At the PET-OMat-S (machine-learned potential) level, TiMoSi [P3m1] shows a bulk modulus of 138 GPa.

According to PET-OMAD-S+D3(BJ) (machine-learned potential), BAl2As2Sb [I-4m2] has a bulk modulus of 77 GPa.

According to GGA-PBEsol, NiPtCu2 [I4/mmm] has a bulk modulus of 213 GPa.

At the PET-OMat-S (machine-learned potential) level, WGeSi [Fdd2] shows a bulk modulus of 186 GPa.

According to GGA-PBEsol, MgHgSe2 [P-4m2] has a bulk modulus of 49 GPa.

At the EAM (force field) level, TaW2Ti [Pmmm] shows a bulk modulus of 209 GPa.

According to PET-OMAD-S (machine-learned potential), KRh2P2 [I4/mmm] has a bulk modulus of 55 GPa.

According to GGA-PBEsol, ZrTaNb2N4 [P-6m2] has a bulk modulus of 325 GPa.

According to GGA-PBEsol, HfTi2C3 [P-3m1] has a bulk modulus of 258 GPa.

At the GGA-PBEsol level, PtTe [P4_2/mmc] shows a bulk modulus of 96 GPa.

At the GGA-PBEsol level, GaBP2 [R3m] (under uniaxial strain of +1.5% in the [11-20] direction) shows a bulk modulus of 108 GPa.

According to GGA-PBEsol, AlInN2 [R-3m] has a bulk modulus of 215 GPa.

According to PET-OMAD-S (machine-learned potential), AuAgLi2 [Fm-3m] has a bulk modulus of 59 GPa.

At the PET-OMat-S (machine-learned potential) level, TiTaN2 [P-6m2] shows a bulk modulus of 299 GPa.

At the LAK level, HfSiC2 [P-4m2] shows a bulk modulus of 172 GPa.

According to MACE-MPA-0 (machine-learned potential), AuGa2 [Fm-3m] has a bulk modulus of 67 GPa.

Experimentally, Pt (Fm-3m) has a bulk modulus of 277 GPa (isothermal). At the MEAM (force field) level, Pt [Fm-3m] shows a bulk modulus of 289 GPa.

At the PET-OMAD-S (machine-learned potential) level, SiGe7 [P-43m] shows a bulk modulus of 67 GPa.

As measured, HgS (phase not stated) has a bulk modulus of 68.6 GPa. At the PET-OMAD-S (machine-learned potential) level, beta-HgS [F-43m] shows a bulk modulus of 58 GPa.

Experiment gives Ru (hexagonal, P63/mmc) a bulk modulus of 321 GPa. According to PET-OMAD-S (machine-learned potential), fcc ruthenium has a bulk modulus of 327 GPa.

At the r²SCAN level, TaGa3 [I4/mmm] shows a bulk modulus of 142 GPa.

At the GGA-PBEsol level, CuAu-ordered InGaP2 [P-4m2] shows a bulk modulus of 75 GPa.

According to GGA-PBEsol, Cu3AgI4 [P-43m] has a bulk modulus of 45 GPa.

At the GGA-PBEsol level, Hf3TiNi4Sn4 [P-43m] shows a bulk modulus of 139 GPa.

At the MACE-MPA-0 (machine-learned potential) level, NbCo2Cu [P4/mmm] shows a bulk modulus of 223 GPa.

At the PET-OMAD-S (machine-learned potential) level, Cd3HgS4 [P-4m2] shows a bulk modulus of 60 GPa.

According to GGA-PBEsol, TaMoN2 [P6_3/mmc] has a bulk modulus of 367 GPa.

When Mo (Im-3m) is measured, the bulk modulus is 259 GPa (polycrystal, 97.3% dense, ultrasonic interferometry with X-ray diffraction to 12 GPa). At the GGA-PBEsol level, bcc molybdenum shows a bulk modulus of 280 GPa.

In experiments on BaFI (P4/nmm), the bulk modulus is 36 GPa (powder, high-pressure X-ray diffraction). At the GGA-PBEsol level, matlockite-type BaFI shows a bulk modulus of 34 GPa.

According to PET-OMAD-S (machine-learned potential), YRu2Ge2 [I4/mmm] has a bulk modulus of 136 GPa.

According to GGA-PBEsol, Si2GeSn [Fmm2] (under uniaxial strain of -0.5% in the [010] direction) has a bulk modulus of 65 GPa.

According to GGA-PBEsol, Ni3Pb2O2 [R-3m] has a bulk modulus of 60 GPa.